First-principles data

AlNiPt2 (P4/mmm, tetragonal)
functional: LAK
remark: doubtful: it includes the strain energy of another functional's geometry
energy of mixing from NiPt and AlPt in the P4/mmm structure: -121.5 meV/atom

ScIn2AlN4 (P2/m)
functional: PBEsol
lowest optical phonon at the zone centre (negative if imaginary): 123.6 cm⁻¹
mean electronic relative permittivity: 8.596
long-wavelength refractive index (mean over directions): 2.932

Mg2LaYPd2Si4 (C222, orthorhombic)
functional: PBEsol
bulk modulus: 105 GPa

wurtzite-derived Mg2PN3, (100) plane strained biaxially by -1%
functional: DD-RSH-CAM
theoretical band gap: 6.18 eV
measured: unstrained Mg2PN3 (Cmc21): band gap 5.3 eV (powder, N K-edge X-ray emission and absorption spectroscopy)

B2 RhIn, (001) plane strained biaxially by -2%
functional: HSE06
remark: without LO-TO splitting
highest zone-center phonon: 180 cm-1

Ni2Ge (P63/mmc)
functional: HSE12+SOC
density of states within about 0.2 eV of the Fermi level: 0.354 states/eV per atom

Ru2PtAl3 (Cmmm, orthorhombic)
functional: HSE06
lowest optical phonon at the zone centre (negative if imaginary): 112.9 cm⁻¹

CdHgSTe (Pmm2, orthorhombic), (001) plane strained biaxially by +0.8%
functional: r2SCAN
energy relative to the unstrained cell: 0.483 meV/atom
mean in-plane stress, positive in tension: 0.317 GPa